Simulation summary

Calculations on Ti4N3 (titanium nitride) (space group I4/mmm) with r2SCAN meta-GGA yield a volume of 10.7 Å³ per atom. With PET-OMAD-S (machine-learned potential), we obtain for ZrTi6Sn2Si2 (space group R3m) a volume of 17.1 Å³ per atom. With PET-OMAD-S (machine-learned potential), we obtain for Hf4AuZnC2 (hafnium gold zinc carbide) (space group P-6m2) a volume of 15.9 Å³ per atom. With r2SCAN meta-GGA, we obtain for GaCuOS (space group P2_1/c) a volume of 16.8 Å³ per atom. Calculations on NiCu8Ga6 intermetallic (space group R-3) with r2SCAN meta-GGA yield a volume of 13.7 Å³ per atom. With DFT-LDA, we obtain for Rb2SiH5F (space group I4mm) a volume of 13.6 Å³ per atom. Experiment gives VPO5 (Pnma) a volume of 11.87 Å³/atom (diffraction). Calculations on VPO5 (space group P4/nmm) with r2SCAN meta-GGA yield a volume of 11.5 Å³ per atom. Calculations on ZrMoGe (zirconium molybdenum germanide) (space group Pnma) with r2SCAN meta-GGA yield a volume of 17.5 Å³ per atom. With MACE-MPA-0 (machine-learned potential), we obtain for ZrScIr3In2 intermetallic (space group Pm) a volume of 19.0 Å³ per atom. Calculations on Ga4Se3S2 (space group C2/m) with MACE-MPA-0 (machine-learned potential) yield a volume of 21.6 Å³ per atom. Calculations on FeTi2Si2 (space group C2/m) with PET-OMat-S (machine-learned potential) yield a volume of 14.0 Å³ per atom. With DFT (PBEsol), we obtain for LiInSe2 (lithium indium selenide) (space group I4_1/amd) a volume of 21.5 Å³ per atom. Calculations on LaAuAgGe2 (lanthanum gold silver germanide) (space group I-4m2) with PET-MAD-S 1.6 (machine-learned potential) yield a volume of 20.7 Å³ per atom. With r2SCAN meta-GGA, we obtain for Ta3C2 (space group R-3c) a volume of 12.8 Å³ per atom. With HSE06 hybrid DFT, we obtain for BiSbV2O8 (space group Pnc2) a volume of 13.4 Å³ per atom. Calculations on Ag6SnSb (silver tin antimonide) (space group P4/mmm) with r2SCAN meta-GGA yield a volume of 19.1 Å³ per atom.